First-principles data

Calculations on Ru2CrY2 (Immm, No. 71) with PBEsol yield a volume of 19 Å³ per atom.

With rVV10, we obtain for C13H9NSe (P212121) a lowest optical phonon at the zone centre (negative if imaginary) of 20.21 cm⁻¹.

Calculations on C8H12 (C2/c) (at 6 GPa) with rVV10 yield a volume of 6 Å³ per atom. In the lab, C8H12 (C2/c) at ambient pressure shows a volume of 8.51 Å³/atom (103 K, diffraction).

Calculations on Al3CoMn2 (P4/mmm, No. 123) with PBEsol+DMFT yield a largest lasting moment of a d shell in the paramagnet of 2.206 μB and a largest instantaneous moment of a d shell of 2.726 μB.

Calculations on CrAs2 (P63/mmc) with PET-OMat-S (machine-learned potential) yield a volume of 18 Å³ per atom.

With LDA, we obtain for Ag3Ti2 (I4/mmm, No. 139) (under an applied pressure of 5 GPa) a density of states within about 0.2 eV of the Fermi level of 1.257 states/eV per atom and a largest spin moment on one atom of 0.000 μB.

With r2SCAN, we obtain for ordered Al0.5In1.5Ge2O7 (R-3m, No. 166) a hole mass (harmonic mean over directions) of 2.117 m_e.

With r2SCAN, we obtain for H3GaNF3 (Aem2, No. 39) a volume of 9 Å³ per atom. As measured, H3GaNF3 (Aem2) has a volume of 9.14 Å³/atom (diffraction).

With r2SCAN, we obtain for ordered Al0.5In0.5N (P3m1, No. 156) a transverse speed of sound in a polycrystal of 3.875 km/s and an elastic Debye temperature of 548.3 K.

Calculations on rocksalt zinc(II) oxide (Fm-3m, No. 225) with WC yield a calculated smallest direct gap of 2.241 eV. In the lab, ZnO (P63mc) shows a band gap of 3.44 eV.

With r2SCAN, we obtain for MgPbZn2Se4 (I-42m) a volume of 27 Å³ per atom.

With RS-DDH, we obtain for ordered WTe1.25S0.75 (Cm, No. 8) a calculated band gap of 1.1 eV.

With PBEsol, we obtain for CuSiP2 (I-42d, No. 122) (uniaxial strain ε = -2.4% along [100]) a density of states within about 0.2 eV of the Fermi level of 0.508 states/eV per atom, an energy relative to the unstrained cell of -0.360 meV/atom and a uniaxial stress, positive in tension of 0.069 GPa.

With PET-OMat-S (machine-learned potential), we obtain for MnBeS2 (I-42d, No. 122) (under an applied pressure of 3 GPa) a volume of 17 Å³ per atom.

With mBJ, we obtain for BaSiN2O8 (C2/m, No. 12) (remark: doubtful) a hole mass (harmonic mean over directions) of 1.944 m_e.

Calculations on Co2Ti5 (C2/c, No. 15) with PET-OMat-S (machine-learned potential) yield a lowest optical phonon at the zone centre (negative if imaginary) of 51.61 cm⁻¹.

With r2SCAN, we obtain for Cd3Mg3S4Se2 (P3m1, No. 156) ((0001) biaxial strain, ε = -1.5%) a calculated band gap of 1.8 eV.

With SevenNet-l3i5 (machine-learned potential), we obtain for Ti2YLiO6 (R3, No. 146) (remark: without LO-TO splitting) a highest zone-center phonon frequency of 774 cm⁻¹.

With r2SCAN, we obtain for LaSH (P-6m2) a hole mass (harmonic mean over directions) of 0.466 m_e, a shear modulus (Hill average) of 53.39 GPa, a Young's modulus (Hill average) of 131.8 GPa, an elastic constant C11 of 167.7 GPa and an elastic constant C12 of 55.35 GPa.

With SCAN+rVV10, we obtain for NaAuC2 (P4/mmm) (-1% biaxial strain in the (001) plane) a calculated band gap of 0.8 eV.

Calculations on chalcopyrite CuBSe2 ((100) biaxial strain, ε = +0.5%) with PET-OMat-S (machine-learned potential) yield an energy relative to the unstrained cell of 0.350 meV/atom and a mean in-plane stress, positive in tension of 0.655 GPa.

With PBEsol, we obtain for Sn2Ag3Sb (P4/mmm, No. 123) (remark: doubtful) a reflectance at 589 nm of 77.22 %, a refractive index at 589 nm of 1.786 and an extinction coefficient at 589 nm of 4.858.

Calculations on VNaCsF2Br4 (I-4m2, No. 119) with PBEsol yield a net magnetic moment of 0.1 μB per atom.

Calculations on CrCdF6 (R-3, No. 148) with r²SCAN+rVV10 yield a formation energy of -2.7 eV per atom.

With PBEsol, we obtain for MnLaSiN (P4/nmm, No. 129) (uniaxial strain ε = -3.6% along [001]) a density of states within about 0.2 eV of the Fermi level of 0.395 states/eV per atom, a spin polarisation near the Fermi level of 13.55 %, a largest spin moment on one atom of 1.413 μB, a magnetocrystalline anisotropy (positive for an easy axis) of 0.029 meV/atom, a magnetocrystalline anisotropy per volume (positive for an easy axis) of 0.312 MJ/m³ and an orbital moment of the most magnetic element of 0.027 μB.

Calculations on CH2ClI (Pna21, No. 33) ((001) biaxial strain, ε = -0.5%) with LDA yield a mean electron effective mass of 1.53 electron masses.

Calculations on InMn5 (Cmmm, No. 65) with MACE-MPA-0 (machine-learned potential) yield a shear modulus (Hill average) of 63.42 GPa, a Young's modulus (Hill average) of 163.0 GPa, a Poisson's ratio (Hill average) of 0.285, a longitudinal speed of sound in a polycrystal of 5.070 km/s, a transverse speed of sound in a polycrystal of 2.778 km/s and an elastic Debye temperature of 391.0 K.

Calculations on ordered PbMgS0.5Se1.5 (P3m1, No. 156) with r2SCAN yield a hole mass (harmonic mean over directions) of 0.609 m_e.

With SCAN+rVV10, we obtain for Mo2BaO4 (Imma, No. 74) a formation energy of -2.1 eV per atom.

Calculations on PtSnHfSe6 (R3, No. 146) (under an applied pressure of 1 GPa) with rev-vdW-DF2 (remark: doubtful: the gap is so narrow that the bands may be inverted) yield a mean electron effective mass of 0.95 electron masses.

Calculations on CaSc2O4 (calcium scandate) (Pnma, No. 62) (under an applied pressure of 20 GPa) with r2SCAN yield a lattice constant a of 8.960 Å, a lattice constant b of 3.077 Å, a lattice constant c of 10.78 Å, a density of 4.336 g/cm³, a mean distance to the nearest neighbour of 2.080 Å and a shortest distance from O to its first shell of neighbours of 2.006 Å. In the lab, CaSc2O4 (Pnma) shows a = 9.453, b = 3.141, c = 11.123 Å (diffraction, on the paper's own axes). In the lab, CaSc2O4 (Pnma) at ambient pressure shows a density of 3.89 g/cm³.

Calculations on ordered Zn0.6Cd0.4S0.4Te0.6 (Cm, No. 8) with r2SCAN yield a mean electron effective mass of 0.12 electron masses.